Simulation summary

Within r2SCAN meta-GGA, Sn3Si4C3 (R3m) (+3% biaxial strain in the (0001) plane) (remark: doubtful: the k-mesh, or the interpolation on it, may be too coarse; without LO-TO splitting) is found to have a top zone-centre optical mode of 830 1/cm. YSi2TaO8 (#119) was studied in DFT (PBEsol) (remark: without LO-TO splitting), where its top zone-centre optical mode equals 1046 1/cm. AuAsO4 (I-4) was studied in DFT (PBEsol) (remark: without LO-TO splitting), where its top zone-centre optical mode equals 791 1/cm. Within DFT (PBEsol), ZnMgO2 (#160) (+1% (0001) biaxial strain) (remark: without LO-TO splitting) is found to have a top zone-centre optical mode of 535 1/cm. Within DFT (PBEsol), PdPtMgSi (#216) (remark: without LO-TO splitting) is found to have a top zone-centre optical mode of 315 1/cm. Within DFT (PBEsol), AuSrO2 (#12) (remark: without LO-TO splitting) is found to have a top zone-centre optical mode of 586 1/cm. RhMoTiTa (#99) was studied in HSE06 hybrid DFT (remark: without LO-TO splitting), where its top zone-centre optical mode equals 304 1/cm. scheelite-type hafnium orthosilicate was studied in DFT (PBEsol) (remark: without LO-TO splitting), where its top zone-centre optical mode equals 878 1/cm. As measured, HfSiO4 (I41/amd) has a highest zone-centre phonon of 1018 cm⁻¹ (Raman spectroscopy).